[DFT-r2SCAN] Al5Cu2Ni2Pt (P3m1, No. 156), Al_Cu⁰ (next to 7 Al, 3 Cu and 1 Pt), 30-atom simulation cell: N(E) within ~0.4 eV of EF = 0.266 states/eV per atom
[WC] CSnTeZn (R3m, No. 160), (11-20) surface, film 3.8 angstroms in thickness: VBM depth below vacuum = 5.12 eV
[r²SCAN+D3(BJ)] Hf2S2Se6TiZr (Cm, No. 8): formation enthalpy = -1.57 eV per atom
[r²SCAN+rVV10+SOC] SnPtS2Se2 (C2/m) (remark: doubtful): CBM effective mass = 0.45 m_e
[DFT-PBEsol] GeN4SiZn2 (Pc, No. 7), Si_Ge⁰, 32-atom simulation cell: average outward movement of the atoms coordinating the defect site = -0.093 Å, maximum displacement of a host atom from its unrelaxed position = 0.100 Å
[DFT (LDA)] VSnSe4 (C2/m), sheet, 1 layer (remark: doubtful): work function = 5.59 eV
[DFT-PBE] corundum-type In2O3 (R-3c), Ga substituting for In, 1 in 12 (remark: doubtful: it includes the strain energy of another functional's geometry): substitution energy = -0.37 eV
[WC] Cl6CsSnTl (F-43m, No. 216): formation enthalpy = -1.30 eV per atom
[DFT-PBEsol] TlInS2-II (R-3m), neutral In vacancy, 28-atom cell, from the pure elements: formation energy = 4.06 eV
[PBE+D3(BJ)] FeOCl-type INTi: a-axis lattice constant = 3.501 Å, unit-cell edge length b = 3.945 Å, unit-cell parameter c = 8.875 Å; vs experimental value: a = 3.515, b = 3.941 Å (quoted experiment, on the paper's own axes)
[GFN1-xTB (tight binding)] O2Ti-II (Pbcn, No. 60), V_O⁰, 24-atom simulation cell: calculated widest DOS gap near the Fermi level EF = 1.292 eV, calculated HOMO-LUMO gap = 0.469 eV; vs experimental value: O2Ti (Pbcn): band gap 3.18 eV (powder, nanostructure, valence-loss EELS and UV-VIS diffuse reflectance)
[revPBE] Ge3H, sheet, with F for the outermost H: CBM depth below vacuum = 6.85 eV
[AM05] Al2O3 (R3m, No. 160), (11-20) surface, film 4.5 angstroms in thickness: calculated lowest direct bandgap = 3.074 eV; vs experimental value: bulk Al2O3 (α, R-3c): band gap 8.7 eV (single crystal)
[PBE+D3(BJ)] BiBr2Cl2Li (Cmmm, No. 65), 2D sheet, 3 ML: CBM depth below vacuum = 4.11 eV
[DFT-PBEsol] C2SiSn (R3m, No. 160), (11-20) surface, film 8.3 angstroms in thickness: CBM depth below vacuum = 4.73 eV
[DFT-PBEsol] NiSc (P4/mmm, No. 123), Pt_Ni, biaxial ε∥ = +3% on (001), 25% Pt: N(E) within ~0.4 eV of EF = 0.697 states/eV per atom
[PBE+D3] Al2GaInSe6 (Cm, No. 8), 2D sheet, 1L (remark: doubtful): VBM depth below vacuum = 5.68 eV
[DFT-PBEsol] FeB-type NiY, (010) surface, film 6.1 angstroms in thickness: N(E) within ~0.2 eV of EF = 0.670 states/eV per atom
[DFT-r2SCAN] β-NiS, (11-20) surface, film 18.8 angstroms in thickness: work function = 5.46 eV
[SevenNet-0 (machine-learned potential)] CsNaH2O2 (Pm), neutral Na vacancy, 48-atom cell, from the pure elements: formation energy = 2.18 eV
[DFT (LDA)] GeNi2Si (Pmc21, No. 26) (remark: doubtful: it includes the strain energy of another functional's geometry): formation enthalpy = -0.48 eV per atom
[DFT-PBEsol] AsCd2P3 (C2, No. 5), P_Cd⁰, 24-atom simulation cell: calculated HOMO-LUMO gap = 0.000 eV
[LAK] AgNaSe (P4/nmm, No. 129), Ag_Na⁰, 24-atom simulation cell: calculated widest DOS gap near the Fermi level EF = 0.713 eV, calculated HOMO-LUMO gap = 0.713 eV
[DFT-PBE] AlInSe3 (R3c, No. 161), V_In⁰, pure-element reservoirs, 30-atom supercell (remark: doubtful): formation energy = 3.62 eV